Computed values

We ran r²SCAN on ordered PbMo0.5W0.5O4 (I-4) (constrained to the Ba2MoWO8 lattice) and found that its directionally averaged hole effective mass (harmonic mean) is 1.828 mₑ.
We ran GGA-PBEsol on PdSi2 (Pnnm) and found that its formation energy from the elements is -0.32 eV atom⁻¹.
We ran PET-OMat-S (machine-learned potential) on HfPd10V (C2/m) and found that its bulk elastic modulus is 166 GPa.
Experiment gives unstrained SrFeO3 (Pm-3m) a saturation moment per atom of 0.7 μB (in a saturating field, 4 K, pulsed-field magnetization along [111]). We ran HLE17 on cubic perovskite strontium ferrate(IV) ((001)-plane biaxial strain: +1%) and found that its net magnetic moment μ is 0.81 μB/atom.
We ran HSE on Ru3W (Pm-3m) and found that its cell volume per atom is 13.8 Å³/atom.
In the lab, unstrained NaO4U (R-3m) shows a volume of 13.28 Å³/atom (diffraction). We ran rVV10+SOC on NaO4U (R-3m) ((0001)-plane biaxial strain: +1.2%) and found that its cell volume per atom is 13.6 Å³/atom.
When 2H-barium nickelate ((11-20)-plane biaxial strain: +2%) is calculated with LDA, the directionally averaged hole effective mass (harmonic mean) is 2.127 mₑ.
We ran GGA-PBEsol on AuO2Y (P63/mmc) and found that its static dielectric constant is 11.9.
We ran HSEsol on As2B3InN2 (Pmm2) and found that its theoretical VBM–CBM gap is 0.42 eV.
When Pd4Zn3Al (I4/mmm) is calculated with HSE, the formation energy from the elements is -0.81 eV atom⁻¹.
When WPS5 (C2/c) is calculated with r²SCAN, the calculated density is 4.104 g/cc, the average nearest-neighbour interatomic distance is 2.138 Å, the unit-cell parameter a is 7.575 Å, the cell length b is 10.29 Å, the c is 8.642 Å and the lattice angle β of the conventional cell is 115.7 °.
When Sn3PbSe2Te2 (Fmm2) is calculated with r²SCAN, the cell volume per atom is 31.4 Å³/atom.
We ran LAK on ordered Sn1.25Si0.75Pb (P3m1) and found that its DOS near E_F (about ±0.4 eV) is 0.174 states/eV per atom.
When ordered Zr0.5Ti0.5O2 (P2/c) ((010)-plane biaxial strain: -1%) is calculated with GGA-PBEsol, the cell volume per atom is 10.4 Å³/atom.
We ran GGA-PBEsol on AgNaO2 (Cmcm) (remark: without LO-TO splitting) and found that its maximum zone-center phonon frequency (no LO-TO splitting) is 588 cm^-1.
We ran LDA on Co4Pd3Pt (R3m) and found that its DOS near E_F (about ±0.2 eV) is 1.045 states/eV per atom, its spin polarization around the Fermi energy is -54.07 % and its maximum atom-resolved spin moment is 1.788 Bohr magnetons.
When ordered MgS0.5Se0.25Te0.25 (P3m1) is calculated with PET-MAD-S 1.6 (machine-learned potential), the formation energy from the elements is -1.44 eV atom⁻¹.
We ran HSE on cesium hexafluoroosmate(V) (CsOsF6) (R-3m) (remark: doubtful) and found that its directionally averaged hole effective mass (harmonic mean) is 7.941 mₑ.
When demicheleite-(Br) (bismuth sulfide bromide) (under biaxial strain of +3.6% in the (010) plane, other dimensions fixed) is calculated with GLLB-SC, the electron effective mass is 0.49 mₑ.
When NbSnS2Se2 (C2/m) is calculated with LDA (remark: doubtful: it includes the strain energy of another functional's geometry), the formation energy from the elements is -0.66 eV atom⁻¹.
We ran HISS on ordered TiBr2.5Cl0.5 (Amm2) (constrained to the Zr2Br5Cl lattice) and found that its theoretical VBM–CBM gap is 3.31 eV.
We ran HSE on AlLa2Te (R-3m) and found that its cell volume per atom is 33.2 Å³/atom.
When ScTi3N4 (P63/mmc) is calculated with HSE, the theoretical VBM–CBM gap is 0.00 eV.
We ran HSE on Ca2HfO4 (I4/mmm) and found that its electron effective mass is 0.46 mₑ.
When C4H8N2S4 (C2/m) is calculated with rVV10, the formation energy from the elements is -0.07 eV atom⁻¹.
When AgCuIn2S4 (I-42m) is calculated with PBEsol+D3(BJ) (remark: doubtful: the gap is so narrow that the bands may be crossed or inverted), the theoretical min. direct gap is 0.131 eV.
When AuPdSb2 (P-3m1) is calculated with GGA-PBEsol, the formation energy from the elements is -0.28 eV atom⁻¹.
When ordered Rb1.5Na0.5AuSb (Pm) is calculated with r²SCAN, the cell volume per atom is 35.0 Å³/atom.
We ran CHGNet 0.3.0 (machine-learned potential) on F6MgMo (R-3) and found that its cell volume per atom is 14.5 Å³/atom.
When Al2As3In2N (Amm2) (+2.25% shear deformation between [100] and [001]) is calculated with SCAN (remark: doubtful: the average over energy may be far from the value at the Fermi level itself, and can even change the other way), the DOS near E_F (about ±0.2 eV) is 0.105 states/eV per atom.
When FeSc2Si2 (P4/mbm) (constrained to the FeTi2Si2 lattice) is calculated with GGA-PBEsol, the DOS near E_F (about ±0.2 eV) is 0.624 states/eV per atom, the spin polarization around the Fermi energy is -0.52 % and the maximum atom-resolved spin moment is 0.683 Bohr magnetons.
We ran r²SCAN on Ca2O6SnTi (Fm-3m) and found that its cell volume per atom is 12.2 Å³/atom.